Calculated properties

At the GFN1-xTB (tight binding) level, Ge2SnSi5 (space group R3m) (remark: doubtful: the cell and its end members may not have kept one structure) shows an energy of mixing ΔE_mix (reference states: GeSi3 and GeSn3, both in space group R3m) of 51.16 meV atom⁻¹.

According to PET-OMat-S (machine-learned potential), Y3TlZnAs2P2 (space group Cmm2) has a Hill shear modulus of 6.79 GPa, a polycrystalline Young's modulus (Hill) of 19.21 GPa, a max. Γ phonon freq. (computed cell) of 290.6 cm-1 and an energy of mixing ΔE_mix (reference states: Y3TlZnP4 and Y3TlZnAs4, both in space group P-43m) of -1.341 meV atom⁻¹.

At the DFT-PBEsol level, a Ta_Zr center in B1 ZrC (6.25% Ta substitution) shows a mean density of states in a window of roughly ±0.4 eV centred on EF of 0.171 states/eV per atom.

According to DFT-PBEsol, Ge2CSi7 (space group Cm) (remark: doubtful: it includes the strain energy of another functional's geometry) has an energy of mixing ΔE_mix (reference states: Ge3Si7 and C3Si7, both in space group Imm2) of 86.72 meV atom⁻¹.

According to DFT-PBE, Sb3Se8 (space group R-3) (remark: doubtful: it relaxed to a cell whose proportions differ from the given one's by over 8%) has a mean density of states in a window of roughly ±0.4 eV centred on EF of 0.314 states/eV per atom, a Hill shear modulus of 9.05 GPa, a polycrystalline Young's modulus (Hill) of 24.27 GPa, a c11 of 52.11 GPa, a c12 of 29.52 GPa and a c13 of 20.83 GPa.

According to SevenNet-0+D3(BJ) (machine-learned potential), an In_Ga^× center in CuPt-ordered InGaAs2 (28 atoms per supercell, pure elements as reference) has a defect formation energy of 0.21 eV.

According to DFT-PBEsol, the (101) facet of CuO (space group P4_2/mmc) (d_slab = 7.6 Å) has a surface energy of 0.77 J/m2.

At the DFT-PBEsol level, a Cl_S center in a sheet of HfTiS2Se2 (1 in every 12 substituted) shows an energy of substitution of -0.63 eV.

In the lab, CsNiCl3 (P63/mmc) shows an ordered moment of 0.9 μB (for Ni, neutron diffraction). At the AM05 level, CsNiCl3 (space group P6_3/mmc) shows a max. atomic spin moment ms of 1.408 μ_B.

Experiment gives Ga (Cmce) a mean surface energy of 0.767 J/m² (283 to 293 K). According to PET-OMat-S (machine-learned potential), the (010) surface of Ga (space group Cmce) (15.3 Å film) has a surface energy of 0.70 J/m2.

Measurements on GaSe (P-6m2) find a formation enthalpy of -159 kJ/mol (298 K). According to DFT (LDA), epsilon-GaSe (remark: doubtful: it includes the strain energy of another functional's geometry) has a formation energy from the elements of -0.55 eV/atom.

According to DFT-PBEsol, Rb4Cl3F (space group Pm-3m) has a mean high-frequency relative permittivity of 2.311, a zero-frequency electronic refractive index (directional average) of 1.520 and an optical birefringence (extraordinary minus ordinary) of 0.000.

According to DFT-PBEsol, Cs2LiVO4 (space group Cmc2_1) (remark: doubtful) has a directionally averaged hole effective mass (harmonic mean) of 4.292 m₀.

According to DFT-r2SCAN, a Si_C^× center in Si7C (space group P-43m) (32-site supercell) has a mean density of states in a window of roughly ±0.4 eV centred on EF of 0.029 states/eV per atom.

At the rev-vdW-DF2 level, a sheet of 3R-WS2 (space group R3m) (1 layer) shows an E_vac − E_CBM of 3.98 eV.

According to SevenNet-0 (machine-learned potential), a neutral Ge-on-Sn antisite (next to 3 Si and 1 Sn) in Sn3GeSi2 (space group P3m1) (24-atom cell, from the pure elements) has a defect formation energy of -0.15 eV.

As measured, ZnTe (F-43m) has a surface energy of 0.56 J/m² ((110) face, fracture energy, fracture experiments). At the DFT-PBE level, the (10-10) surface of ZnTe (space group P6422) (9.9 Å film) (remark: doubtful: it includes the strain energy of another functional's geometry) shows a surface energy of 0.32 J/m2.

According to PBE+D3, a sheet of Janus SnSSe (space group P3m1) (3 layers) (remark: doubtful) has an E_vac − E_CBM of 5.07 eV.

Experiment gives undoped SbSeI (SbSI type, Pnma) a band gap of 1.61 eV. At the HSE06@PBE level, a Va_Se^× center in SbSeI (space group Pnma) (24-site supercell) shows a theoretical max. energy gap near EF of 1.923 eV and a theoretical occupied-unoccupied gap of 1.923 eV.

According to MS2, an Au_Pt center (site 1 of 2) in Co5Pt4Pd (space group P4/mmm) (25% Au substitution) has a mean density of states in a window of roughly ±0.4 eV centred on EF of 0.640 states/eV per atom, a spin polarization P close to the Fermi level of -39.90 %, a cell spin magnetic moment of 10.67 μ_B and a max. atomic spin moment ms of 1.956 μ_B.

Experiment gives Na2IrO3 (C2/m) an ordered moment of 0.22 μB (for Ir, zigzag order, neutron diffraction). According to WC, α-Na2IrO3 has a mean density of states in a window of roughly ±0.4 eV centred on EF of 0.463 states/eV per atom, a spin polarization P close to the Fermi level of -45.33 % and a max. atomic spin moment ms of 0.462 μ_B.

At the DFT-PBE level, a free-standing 2D crystal of HfZrS4 (space group P2/m) (2-layer-thick film) shows an E_vac − E_CBM of 5.39 eV.

As measured, BaSnO3 (Pm-3m) has a volume of 13.87 Å³/atom (diffraction). At the DFT-PBEsol level, cubic BaSnO3 (space group Pm-3m) shows a V/N of 14.1 Å3/atom.

At the DFT-PBE level, CsTeSeO6 (space group Imma) shows a lattice constant a of 7.147 Å, a b lattice parameter of 7.341 Å and a c of 10.25 Å.